DFT-HSE06 run on Ti2MoC2 in P-6m2 finished: mean density of states in a window of roughly ±0.2 eV centred on E_F = 0.299 states/eV per atom
DFT-r2SCAN run on Mg₂TiCd in P4/mmm finished: mean density of states in a window of roughly ±0.2 eV centred on E_F = 0.895 states/eV per atom, avg. Fermi velocity v_F = 3.309 10⁵ m/s, G_H = 26.57 GPa, polycrystalline Young's modulus (Hill) = 70.41 GPa, single-crystal elastic constant C11 = 79.61 GPa, single-crystal elastic constant C12 = 73.53 GPa
DFT-HSE06 run on AgPtCuAl₅ in P4mm, +1.5% uniaxial strain parallel to [001] finished: mean density of states in a window of roughly ±0.2 eV centred on E_F = 0.256 states/eV per atom
AM05 run on La2Fe2O3S2 in I4/mmm, spins alternating (101) planes finished: mean density of states in a window of roughly ±0.2 eV centred on E_F = 0.762 states/eV per atom, maximum local spin moment = 2.913 Bohr magnetons; vs measured: La2Fe2O3S2 (anti-Sr2MnO2Mn2Sb2 type, tetragonal, I4/mmm): ordered moment = 3.3 μB (for Fe, 1.8 K, neutron powder diffraction)
DFT-PBEsol run on TiCo₄Si₃ in I4/mmm, under 9 GPa pressure finished: mean density of states in a window of roughly ±0.2 eV centred on E_F = 0.575 states/eV per atom, spin polarization around the Fermi energy = 16.42 %, maximum local spin moment = 0.372 Bohr magnetons
LAK run on In₂NbBr₆ in C2/m finished: mean density of states in a window of roughly ±0.2 eV centred on E_F = 1.034 states/eV per atom
DFT-HSE06 run on Ni₃HgAl₂ in P4/mmm, constrained to the Ni₃ZnAl₂ lattice finished: mean density of states in a window of roughly ±0.2 eV centred on E_F = 0.276 states/eV per atom
DFT-HSE06 run on Pu₄SeS₃ in Pm3̄m, (001) in-plane biaxial strain of +0.8% finished: mean density of states in a window of roughly ±0.2 eV centred on E_F = 0.347 states/eV per atom, spin polarization around the Fermi energy = 40.33 %, maximum local spin moment = 5.125 Bohr magnetons
DFT-PBEsol run on CoNiAl2 in Fm-3m, on the lattice of NiAgAl2 finished: mean density of states in a window of roughly ±0.2 eV centred on E_F = 0.648 states/eV per atom, avg. Fermi velocity v_F = 3.931 10⁵ m/s, spin polarization around the Fermi energy = -24.60 %, maximum local spin moment = 0.697 Bohr magnetons
DFT-r2SCAN run on Sc₃BiS₂ in Immm finished: mean density of states in a window of roughly ±0.2 eV centred on E_F = 0.499 states/eV per atom
vdW-DF run on Cs₂CuTe₂ in C2/m finished: mean density of states in a window of roughly ±0.2 eV centred on E_F = 0.443 states/eV per atom
DFT-r2SCAN run on Ca₂NiZn₂ in Immm finished: mean density of states in a window of roughly ±0.2 eV centred on E_F = 0.644 states/eV per atom